Computed values

At the DFT-PBEsol level, AuAg7InSn in No. 6 (under uniaxial strain of -0.8% in the [001] direction) shows a volume of 18.1 Å³ per atom.
According to DFT-PBE, tetragonal hafnia (-1% (001) biaxial strain) has a volume of 11.0 Å³ per atom. In the lab, unstrained HfO2 (P21/c) shows a volume of 11.53 Å³/atom (diffraction).
At the DFT-r2SCAN level, ordered Ta0.2Nb0.8N in No. 187 (+1.2% (11-20) biaxial strain) shows a volume of 11.0 Å³ per atom.
According to PET-OMat-S (machine-learned potential), MgAg6 in I4/mmm has a volume of 18.0 Å³ per atom.
According to LDA+SOC, Al4P2AsSb in No. 25 (at p = 2 GPa) has a volume of 22.1 Å³ per atom.
At the PBE+D3(BJ) level, 1T-platinum diselenide in No. 164 (at p = 0.5 GPa) shows a volume of 19.6 Å³ per atom. In the lab, PtSe2 (P-3m1) at ambient pressure shows a volume of 20.18 Å³/atom (diffraction).
According to SevenNet-0 (machine-learned potential), La2NbVO8 in No. 82 has a volume of 14.2 Å³ per atom.
According to TPSS, ordered Ga0.6Al0.4N in No. 119 has a volume of 11.2 Å³ per atom.
At the DFT-PBEsol level, RuNiGe2 in No. 26 (+1.2% (001) biaxial strain) shows a volume of 14.0 Å³ per atom.
According to GFN1-xTB (tight binding), AlB3N4 in No. 44 (remark: doubtful: it relaxed to a cell whose proportions differ from the given one's by over 8%) has a volume of 11.5 Å³ per atom.
At the rev-vdW-DF2 level, rhombohedral tungsten disulphide shows a volume of 18.0 Å³ per atom. In experiments on it, the volume is 17.74 Å³/atom (diffraction).
At the PET-MAD-S 1.6+D3(BJ) (machine-learned potential) level, cubic BTO shows a volume of 12.6 Å³ per atom. Experimentally, it has a volume of 12.86 Å³/atom (diffraction).
According to rVV10, GaAl5N5As in No. 156 has a volume of 13.1 Å³ per atom.
At the SCAN level, InGa3N4 in Pm (-2% uniaxial strain along [010]) shows a volume of 12.2 Å³ per atom.
According to PET-OMat-S (machine-learned potential), FeNiB2 in No. 38 (under uniaxial strain of -2.4% in the [010] direction) has a volume of 7.9 Å³ per atom.
According to GFN1-xTB (tight binding), HfZrTi2Se8 in No. 25 has a volume of 24.1 Å³ per atom.
According to DFT-PBE, Fe3C2 in No. 62 has a volume of 8.4 Å³ per atom.
According to DFT-PBE, Si8C7Ge in No. 6 has a volume of 11.5 Å³ per atom.
At the MACE-MPA-0 (machine-learned potential) level, HfTaO4 in No. 115 shows a volume of 10.9 Å³ per atom.
According to Vashishta (force field), 6H-SiC in P63mc has a volume of 10.3 Å³ per atom. Measurements on it find a volume of 10.36 Å³/atom (6-layer polytype, diffraction).
According to DFT-PBE, K2NaAsCl6 in Fm-3m has a volume of 28.2 Å³ per atom.
According to DFT (LDA), B2 CoAl in Pm-3m has a volume of 10.9 Å³ per atom.
At the MACE-MPA-0 (machine-learned potential) level, PbCdTe2 in No. 12 shows a volume of 32.0 Å³ per atom.
According to PET-OMat-S (machine-learned potential), WAl3N4 in No. 10 has a volume of 9.2 Å³ per atom.
At the DFT-PBE level, BeGa2O4 in No. 11 (+3.6% (001) biaxial strain) shows a volume of 12.0 Å³ per atom.
At the DFT (LDA) level, TiAgAl2 in P4/mmm (at 1.5 GPa) shows a volume of 15.1 Å³ per atom.
At the DFT-PBE level, Mg6S5Se in No. 156 shows a volume of 23.7 Å³ per atom.
At the MACE-MPA-0 (machine-learned potential) level, Ni2GaBi in No. 31 (-0.8% (001) biaxial strain) shows a volume of 16.2 Å³ per atom.
According to MACE-MPA-0 (machine-learned potential), Cu6B2C3O3 in Pmm2 has a volume of 10.6 Å³ per atom.
At the DFT (LDA) level, Sr2HfZrO6 in Fm-3m (at 5 GPa) shows a volume of 13.3 Å³ per atom.
At the PET-OMat-S (machine-learned potential) level, Co3Ni3Cd2N2 in P4mm shows a volume of 11.5 Å³ per atom.
According to DFT-PBE, Mg2GeSnO6 in No. 9 (+1% (100) biaxial strain) has a volume of 13.4 Å³ per atom.